Simulation summary

Compound & Symmetry & Case & Functional & Result & measured \\
\hline
Sn2PbGeSe4 & - & 2D form & PBE & mean nearest-neighbor separation 2.696 angstrom; separation of the outermost nuclei along the surface normal 2.905 angstrom; cell parameter a 8.854 angstrom; lattice constant b 16.91 angstrom; average distance d_avg from Ge to the 3 nearest atoms 2.645 angstrom; average distance d_avg from Pb to the 3 nearest atoms 2.908 angstrom & - \\
Cd2AsCl(11-20) surface & P3m1, no. 156 & 4.4-Å-thick slab & PBEsol & CBM depth below vacuum 3.8 eV & - \\
cuprostibite (Cu2Sb) & - & - & PBE & cell parameter a 4.032 angstrom; c lattice constant 6.144 angstrom; mass density 8.272 g/cm^3; mean nearest-neighbor separation 2.616 angstrom; smallest interatomic separation 2.589 angstrom & a = 4, c = 6.103 Å (C38 type, tetragonal, X-ray diffraction), density = 8.339 g/cm³ \\
LiGaO2 & P4/mmm, no. 123 & - & MACE-MPA-0 (machine-learned potential) & average volume per atom 9 Å³/atom & LiGaO2 (Pna21): volume = 10.75 Å³/atom (diffraction) \\